According to HSE06, SrLaAsSe in R3m has a unit-cell edge length a of 4.408 Å, a lattice constant c of 21.68 Å, a ρ of 5.194 g cm⁻³ and an average nearest-neighbor distance of 3.076 Å.
According to PBEsol, cubic caesium lead bromide has a unit-cell edge length a of 5.868 Å, a ρ of 4.766 g cm⁻³ and an average nearest-neighbor distance of 3.177 Å. Measurements on it find a = 5.874 Å (perovskite, high-temperature form). Measurements on CsPbBr3 (orthorhombic, Pnma) find a density of 4.87 g/cm³ (300 K).
At the r2SCAN level, Co2PdFe4 in I4mm, #107 (-0.8% biaxial strain in the (110) plane) shows a unit-cell edge length a of 2.845 Å, a lattice constant c of 20.71 Å, a ρ of 8.872 g cm⁻³, an average nearest-neighbor distance of 2.446 Å, a minimum distance from Fe to its nearest neighbors of 2.395 Å and a longest Fe–neighbour distance in the first coordination sphere of 2.882 Å.
According to r2SCAN, Ru4PtNi in Pm, #6 has a unit-cell edge length a of 5.413 Å, a b-axis lattice constant of 4.257 Å, a lattice constant c of 7.086 Å, a ρ of 13.62 g cm⁻³, an average nearest-neighbor distance of 2.604 Å and a conventional unit cell angle β of 100.7 deg.
According to HSE06+D3, niobium oxydibromide in C2/m, #12 has a unit-cell edge length a of 14.39 Å, a b-axis lattice constant of 3.820 Å, a lattice constant c of 6.996 Å, a ρ of 4.810 g cm⁻³, an average nearest-neighbor distance of 2.264 Å and a conventional unit cell angle β of 105.2 deg.
At the HSE06 level, lead(II) zirconate in Amm2, #38 shows a unit-cell edge length a of 4.129 Å, a b-axis lattice constant of 5.877 Å, a lattice constant c of 6.014 Å, a ρ of 7.885 g cm⁻³, an average nearest-neighbor distance of 2.090 Å and a minimum distance from Pb to its nearest neighbors of 2.331 Å. Experiment gives PbZrO3 (Amm2) a = 4.134, b = 5.89, c = 5.897 Å (diffraction, on the paper's own axes). Experiment gives PbZrO3 (Pbam) a density of 8.3 g/cm³.
At the HSE06 level, ScYAl2N4 in Cmmm, #65 (at 6 GPa) shows a unit-cell edge length a of 6.230 Å, a b-axis lattice constant of 8.775 Å, a lattice constant c of 3.111 Å, a ρ of 4.762 g cm⁻³, an average nearest-neighbor distance of 2.171 Å and an average of the 6 shortest interatomic distances from the Y site of 2.249 Å.
At the r2SCAN level, Mg6Zr3Sc5 in Amm2, #38 (Amm2 order with 62% unlike pairs) shows a unit-cell edge length a of 4.578 Å, a b-axis lattice constant of 4.598 Å, a lattice constant c of 31.05 Å, a ρ of 3.273 g cm⁻³ and an average nearest-neighbor distance of 3.130 Å.